Calculated properties

PbFBr, freestanding sheet / hybrid DFT (HSE06) / mean nearest-neighbour distance 2.757 Å / distance between the outermost atomic planes 5.737 Å / lattice parameter a 4.082 Å / mean Br-site bond distance (CN = 8) 3.355 Å
C₁₈H₁₀Br₂N₂O₄ (P2₁/c) / r²SCAN+D3(BJ) (remark: doubtful: the cell's symmetry or starting geometry may have kept it from a lower structure; without LO-TO splitting) / highest phonon wavenumber at q = 0 (without LO–TO splitting) 3209 cm⁻¹
VNbBr₆ (Fm3̄m), pressurized to 3 GPa / DFT-PBEsol / atomic volume 30.7 Å^3/atom
FeMnGe (Pmmn), biaxially strained by +2.4% in the (001) plane / DFT (r2SCAN) / atomic volume 13.8 Å^3/atom
CdO (Fm3̄m), [001] axis strained uniaxially by +1.5% / DFT (r2SCAN) (remark: without LO-TO splitting) / highest phonon wavenumber at q = 0 (without LO–TO splitting) 283 cm⁻¹ [experiment: unstrained CdO (rocksalt, Fm-3m): highest zone-centre phonon 262 cm⁻¹ (infrared measurements)]
Pt2Mo-type VNi2 (Immm), +1.2% biaxial strain in the (001) plane / MEAM (force field) (remark: doubtful: it relaxed to a cell whose proportions differ from the given one's by over 8%) / atomic volume 12.3 Å^3/atom [experiment: unstrained VNi2 (Immm): volume 11.57 Å³/atom (diffraction)]
Mn₆S₄SeTe (Cm) / DFT (r2SCAN) (remark: not the ground state) / atomic volume 24.5 Å^3/atom
Ga₂ZrF₈ (C2/m) / DFT (r2SCAN) / theoretical E_gap 4.29 eV
CrTiZr₂S₈ (P3̄m1), at the lattice parameters of Zr₂TiTaS₈ / rev-vdW-DF2 / magnetic moment per atom 0.17 μB per atom
AlTa₅C₂ (P6̄m2) / DFT (LDA) (remark: doubtful: it includes the strain energy of another functional's geometry) / E_form -0.45 eV atom⁻¹
In₂Cd₂AuIr (P4/mmm) / hybrid DFT (HSE06) / theoretical E_gap 0.00 eV
AlFeCu₂O₄ (P312) / GAM (remark: doubtful: it includes the strain energy of another functional's geometry) / energy difference ΔE with respect to the P3̄m1 ordered configuration -88.92 meV per atom
Zn₂Cu₂Pd (R3̄m) / DFT (r2SCAN) / bulk elastic modulus 147 GPa
Ga₅As₄Sb (R3̄m) / DFT-PBEsol / atomic volume 19.6 Å^3/atom
Al₂NaAgTe₄ (I4̄), at the lattice parameters of AgCuAl₂Te₄ / SG4 / theoretical smallest valence-to-conduction band gap at the same k-point 2.041 eV
RuTa₂Si₂ (P4/mbm) / TM / E_form -0.68 eV atom⁻¹
α-CdP₂, biaxially strained by +1% in the (100) plane / hybrid DFT (HSE06) / lattice parameter a 9.859 Å / lattice parameter b 5.493 Å / cell length c 5.252 Å / ρ 4.072 g cm⁻³ / mean nearest-neighbour distance 2.302 Å / shortest bond length from Cd to its first coordination sphere 2.567 Å [experiment: CdP2 (Pna21): a = 9.9, b = 5.408, c = 5.171 Å (diffraction, on the paper's own axes); unstrained CdP2 (α, Pna21): density 4.19 g/cm³ (single crystal, directly measured density)]
Sc₂SbSe (R3̄m), at the lattice parameters of Sc₂SbTe / DFT-PBEsol / bulk elastic modulus 48 GPa
A15 RuCr₃ / MACE-MPA-0 (machine-learned potential) / atomic volume 12.2 Å^3/atom
SnZrSSe₃ (Cm), biaxially strained by -0.8% in the (100) plane / DFT (LDA) / density of states within about 0.2 eV of the Fermi energy 0.236 states/eV per atom
AgPd₄Mn (P1̄), at the lattice parameters of MnPd₄Cu / DFT-PBEsol / mean nearest-neighbour distance 2.652 Å / mean Ag-site bond distance (CN = 12) 2.709 Å
Co₇Cr (P6̄m2) / DFT-PBEsol (remark: doubtful) / density of states within about 0.2 eV of the Fermi energy 0.902 states/eV per atom / degree of spin polarisation around EF -43.81 % / largest on-site spin moment 1.572 μ_B / E_MAE (easy axis > 0) -0.009 meV per atom / Ku -0.139 MJ/m³ / atomic orbital magnetic moment (most magnetic element) -0.005 μ_B
Nb₃HfN₄ (C2/m) / PET-MAD-S 1.6 (machine-learned potential) / atomic volume 11.2 Å^3/atom
TiSnZrS6 (P-31c) / MS-PBEl / CBM effective mass 0.74 m_0
CuNbO3 (P21/c), -0.8% biaxial strain in the (100) plane / DFT-PBEsol / lowest photon energy hν with α ≥ 10 μm⁻¹ 1.480 eV / reflectance at 589 nm 36.70 % / n(589 nm) 3.316 / k (589 nm) 1.526 / n(193 nm) 1.878 / k (193 nm) 1.480
C₆H₃I₃ (P2₁2₁2₁), pressurized to 6 GPa / DSH / theoretical E_gap 3.94 eV
InPd₂Pt₃ (Fddd), biaxially strained by -2% in the (001) plane / DFT (r2SCAN) (remark: doubtful) / strain energy Es 10.71 meV per atom
SnCdNaKS₄ (I4̄) / DFT (r2SCAN) / hole eff. mass (directional harmonic avg.) 0.963 m_0
HfSn3S7Se (R3m), -2.4% biaxial strain in the (0001) plane, other dimensions held / DFT (r2SCAN) / hole eff. mass (directional harmonic avg.) 0.796 m_0 / strain energy Es 10.39 meV per atom / mean biaxial stress (tension positive) -2.952 GPa
C2H6IAs (Pbca) / DFT (LDA) / theoretical smallest valence-to-conduction band gap at the same k-point 2.782 eV
Ge7C (Pmm2), +2% biaxial strain in the (010) plane / DFT (r2SCAN) / theoretical E_gap 0.00 eV
V3Mn4Si (R-3m) / MACE-MPA-0 (machine-learned potential) / E_form -0.43 eV atom⁻¹